Calculated properties

formula, space group, theory, lattice constant a [Å], b-axis lattice constant [Å], c-axis length [Å], density ρ [g/cm^3], mean nearest-neighbor separation [Å], β (conventional cell) [°], lab value
Ta2MoC3, No. 12, r2SCAN, 13.67, 3.141, 6.263, 12.52, 2.198, 103.0, -
monoclinic Cu2GeS3, No. 9, PBEsol, 6.384, 11.13, 6.417, 4.565, 2.239, 109.2, "a = 6.439, b = 11.316, c = 6.416 Å (powder XRD, on the paper's own axes), density = 4.36 g/cm³"